Calculated properties

Calculations on ecandrewsite (zinc metatitanate) with PBEsol yield an atomic volume of 10.2 Å^3/atom.
With PBE, we obtain for Li2GaAlO4 (space group C2/m, no. 12) an atomic volume of 8.7 Å^3/atom.
With PBE+D3(BJ), we obtain for arsenolamprite (arsenic) an atomic volume of 21.7 Å^3/atom. Experiment gives it a volume of 22.43 Å³/atom (diffraction).
Calculations on Ti3NbAl2C2 (space group P3m1) with SevenNet-l3i5 (machine-learned potential) yield an atomic volume of 14.2 Å^3/atom.
Calculations on InGa3Sb4 (space group P-43m) with PET-MAD-S 1.6 (machine-learned potential) yield an atomic volume of 30.4 Å^3/atom.
With LDA, we obtain for Sc2Ti2O7 (space group C2/m) an atomic volume of 12.7 Å^3/atom.
With r2SCAN, we obtain for rutile-type ZrO2 (space group P42/mnm) an atomic volume of 12.9 Å^3/atom. Measurements on ZrO2 (P21/c) find a volume of 11.88 Å³/atom (diffraction).
With r2SCAN, we obtain for Y2HfB6 (space group R-3m, no. 166) an atomic volume of 11.3 Å^3/atom.